Zn₃Sn₂O₇ (Cmc2₁) by HSE06 => computed widest band gap in the vicinity of the Fermi level 3.015 eV, computed energy gap between occupied and unoccupied states 3.015 eV
LaAlSe₃ (C2/m) by vdW-DF-C09 => computed widest band gap in the vicinity of the Fermi level 1.234 eV, computed energy gap between occupied and unoccupied states 1.234 eV
Ge13Si3 (Cm) by HSE06 => computed widest band gap in the vicinity of the Fermi level 0.958 eV, computed energy gap between occupied and unoccupied states 0.958 eV
hafnium oxide (HfO₂) (Pca2₁) by DD-r²SCANH => computed widest band gap in the vicinity of the Fermi level 6.799 eV, computed energy gap between occupied and unoccupied states 6.799 eV [lab value: HfO2 (phase not stated): band gap 5.8 eV]
Fr₄TlF₅ (I4), neutral V_{F} (5-fold site), 40-site supercell by DD-PBE0 => computed widest band gap in the vicinity of the Fermi level 3.904 eV, computed energy gap between occupied and unoccupied states 2.826 eV, total magnetic moment per cell 1 μB, largest local magnetic moment (spin contribution) 0.165 μB
ZrGe₂Si₃N₈ (Cc), neutral Si_{Ge} (site 2 of 2), 28-site supercell by r²SCAN+D3(BJ)-ATM => computed widest band gap in the vicinity of the Fermi level 3.506 eV, computed energy gap between occupied and unoccupied states 3.506 eV
In₆P₄AsSb (C2) by MGGAC => computed widest band gap in the vicinity of the Fermi level 1.270 eV, computed energy gap between occupied and unoccupied states 1.270 eV
VNCl₄ (P1̄), Si_{N}, on 1 of 6 sublattice sites by r²SCAN+rVV10 => computed widest band gap in the vicinity of the Fermi level 0.504 eV, computed energy gap between occupied and unoccupied states 0.504 eV
BaScAuSe₃ (Cmcm), Sr_{Ba}, on 1 of 6 sublattice sites by r²SCAN+rVV10 => computed widest band gap in the vicinity of the Fermi level 1.093 eV, computed energy gap between occupied and unoccupied states 1.093 eV
aluminum sulfide (Al₂S₃) (R3̄) by HSE06 => computed widest band gap in the vicinity of the Fermi level 3.198 eV, computed energy gap between occupied and unoccupied states 3.198 eV [lab value: Al2S3 (P61): band gap 4.1 eV]
chalcopyrite CuGaS2 (I-42d), B substituting for Cu, 1 in 8 by HSE06 (remark: doubtful) => computed widest band gap in the vicinity of the Fermi level 1.241 eV [lab value: undoped CuGaS2 (chalcopyrite, I-42d): band gap 2.4 eV]
HgZn₂SSe₂ (Cm), As_{Se} (next to 2 Hg and 2 Zn), on 1 of 12 sublattice sites by HSE06 => computed widest band gap in the vicinity of the Fermi level 1.083 eV, computed energy gap between occupied and unoccupied states 0.000 eV
zinc orthotitanate (Zn₂TiO₄) (Imma), Ga_{Zn} (4-fold site), on 1 of 8 sublattice sites by HSE06 => computed widest band gap in the vicinity of the Fermi level 2.030 eV, computed energy gap between occupied and unoccupied states 0.000 eV, largest local magnetic moment (spin contribution) 0.229 μB [lab value: undoped Zn2TiO4 (cubic inverse spinel, Fd-3m): optical gap 3.56 eV (direct Tauc plot, phase assigned within multiphase powder, diffuse reflectance Tauc plot)]
CrPO4F (C2/c), neutral P interstitial, 28-atom cell by HSEsol => computed widest band gap in the vicinity of the Fermi level 3.065 eV, computed energy gap between occupied and unoccupied states 3.065 eV, total magnetic moment per cell 13 μB, largest local magnetic moment (spin contribution) 3.315 μB
orthorhombic CaGe₂O₅, Ga_{Ge} (5-fold site), on 1 of 8 sublattice sites by HSE06 (remark: doubtful) => computed widest band gap in the vicinity of the Fermi level 2.389 eV, computed energy gap between occupied and unoccupied states 1.985 eV
NaCl-type cadmium sulfide, Ge_{Cd}, on 1 of 27 sublattice sites by OFR2 => computed widest band gap in the vicinity of the Fermi level 0.928 eV, computed energy gap between occupied and unoccupied states 0.928 eV [lab value: undoped CdS (phase not stated): band gap 2.4 eV (bulk crystal)]
SnClBr (Pnma), neutral V_{Sn}, 24-site supercell by DD-r²SCANH => computed widest band gap in the vicinity of the Fermi level 2.830 eV, computed energy gap between occupied and unoccupied states 2.830 eV
ordered PbSe₀.₃₇₅Te₀.₆₂₅ (P2/m) by r2SCAN => computed widest band gap in the vicinity of the Fermi level 0.706 eV, computed energy gap between occupied and unoccupied states 0.706 eV
Mg2Zn4S5Se (Cm), Ga substituting for Zn (site 2 of 4), 1 in 12 by HSE06 => computed widest band gap in the vicinity of the Fermi level 2.227 eV, largest local magnetic moment (spin contribution) 0.247 μB
KSb₂Se₄ (P1̄), S_{Se} (site 1 of 4), on 1 of 16 sublattice sites by B1WC => computed widest band gap in the vicinity of the Fermi level 1.700 eV, computed energy gap between occupied and unoccupied states 1.700 eV
strontium lutetium oxide (SrLu₂O₄) (Cmcm) by HSE06 => computed widest band gap in the vicinity of the Fermi level 4.725 eV, computed energy gap between occupied and unoccupied states 4.725 eV
ordered AlP₀.₅As₀.₅ (R3m) by PBE0 => computed widest band gap in the vicinity of the Fermi level 2.690 eV, computed energy gap between occupied and unoccupied states 2.690 eV
NaAgF₂ (R3̄m) by DSH => computed widest band gap in the vicinity of the Fermi level 5.662 eV, computed energy gap between occupied and unoccupied states 5.662 eV
Cu₂B₂SSe₃ (C2), Ag_{Cu}, on 1 of 8 sublattice sites by HSE06 => computed widest band gap in the vicinity of the Fermi level 2.372 eV, computed energy gap between occupied and unoccupied states 2.372 eV
nickel dioxide (NiO₂), S_{O} in a sheet, on 1 of 24 sublattice sites by HSE06 => computed widest band gap in the vicinity of the Fermi level 2.845 eV, computed energy gap between occupied and unoccupied states 2.845 eV
HfSiO4 (I41/amd) by AM05 => computed widest band gap in the vicinity of the Fermi level 5.417 eV, computed energy gap between occupied and unoccupied states 5.417 eV [lab value: HfSiO4 (amorphous): band gap 6.0 eV]
Hg₃Zn₃S₄Se₂ (Cm), neutral Hg_{Se} (next to 1 Hg and 3 Zn), 36-site supercell by HSE06 => computed widest band gap in the vicinity of the Fermi level 0.738 eV, computed energy gap between occupied and unoccupied states 0.738 eV
Sc₂GaAlN₄ (P2/m) by DSH => computed widest band gap in the vicinity of the Fermi level 2.647 eV, computed energy gap between occupied and unoccupied states 2.647 eV
Na₂ZrGe₂O₇ (P1̄), N_{O} (site 4 of 7), on 1 of 14 sublattice sites by HSE06 => computed widest band gap in the vicinity of the Fermi level 2.933 eV, computed energy gap between occupied and unoccupied states 2.933 eV, total magnetic moment per cell 1 μB, largest local magnetic moment (spin contribution) 0.658 μB
LiSb3O8 (P21/c), Pd substituting for Li, 1 in 4 by HISS (remark: doubtful: the moment doesn't fit the electron count, so bands are partly filled on this k-mesh) => computed widest band gap in the vicinity of the Fermi level 2.212 eV, computed energy gap between occupied and unoccupied states 0.000 eV, total magnetic moment per cell 1.5 μB, largest local magnetic moment (spin contribution) 1.474 μB
In₅AlP₅As (Cm), neutral Oᵢ, 36-site supercell by HSE06 => computed widest band gap in the vicinity of the Fermi level 1.585 eV, computed energy gap between occupied and unoccupied states 1.585 eV
ordered In₀.₇₅Ga₀.₂₅Se (R3m) by HSE06+D3(BJ) => computed widest band gap in the vicinity of the Fermi level 1.109 eV, computed energy gap between occupied and unoccupied states 1.109 eV